Simulation summary

With AM05, we obtain for RuPd2Bi3 in R-3c a volume of 21.8 Å³/atom. With PET-MAD-S 1.6 (machine-learned potential), we obtain for hcp lead a volume of 31.3 Å³/atom. In experiments on it, the volume is 29.31 Å³/atom (diffraction). With PBEsol, we obtain for Ag incorporated on the Au sublattice (AgAu) (next to 5 In and 3 Sb) in Au2In3Sb in R3m, #160 (sublattice concentration 1/8) a density of states within about 0.4 eV of the Fermi level of 0.370 states/eV per atom. With PBE, we obtain for the (10-10) surface of wurtzite MgTe in P63mc (11.9 Å film) a surface energy of 0.31 J/m2. With SevenNet-l3i5 (machine-learned potential), we obtain for the (001) surface of Hf3CN2 in Immm (9.6 Å film) a surface energy of 1.89 J/m2. With r2SCAN, we obtain for a neutral Zr vacancy in Zr3N4 in I-43d (28-atom cell) a calculated widest gap near the Fermi level of 1.741 eV and a calculated gap between filled and empty levels of 0.000 eV. When undoped Zr3N4 (cubic (c-Zr3N4), I-43d) is measured, the band gap is 1.6 eV. Calculations on the In2Al2N3P(010) surface in Cm, #8 (slab thickness = 7.0 Å) with RPBE+D3 yield an electron affinity of 4.10 eV. With PBE+D3(BJ), we obtain for HfTiN2Cl2 in Pmm2, #25 (remark: doubtful) an electron effective mass of 0.48 m_e. With r2SCAN, we obtain for the fcc platinum(001) surface (slab thickness = 9.9 Å) a calculated band gap of 0.00 eV. As measured, bulk Pt (Fm-3m) has a band gap of 0 eV (a metal, no gap). Calculations on W2Mo2Se3Te5 in Pm with vdW-DF yield a density of states within about 0.4 eV of the Fermi level of 0.292 states/eV per atom. With r2SCAN, we obtain for Pt incorporated on the Ni sublattice (PtNi) (next to 8 Ni and 4 Si) in Ni6GaSi in P4/mmm, #123 (16.7% Pt substitution) (remark: doubtful) a density of states within about 0.4 eV of the Fermi level of 0.525 states/eV per atom and a spin polarisation near the Fermi level of -43.85 %. With PBE, we obtain for YSc2AlN4 in P2/m, #10 a lattice constant a of 5.562 Å, a lattice constant b of 3.207 Å and a lattice constant c of 5.601 Å. Calculations on a neutral Al vacancy (VAl) in Zr5Al2C3 in C2/m, #12 (30-atom cell, μi = μi(pure element)) with PET-OMat-S (machine-learned potential) yield a formation energy of 2.18 eV. Calculations on P substituting for S in 1T-VS2 in P-3m1 (1 in 18) with SevenNet-0 (machine-learned potential) (remark: doubtful: it includes the strain energy of another functional's geometry) yield a substitution energy of 0.63 eV. With LDA, we obtain for a sheet of Sb4SSe2Te3 (remark: doubtful) an electron affinity of 4.46 eV. With PBE0, we obtain for CsRbH2 in P4/mmm, #123 a calculated band gap of 3.28 eV.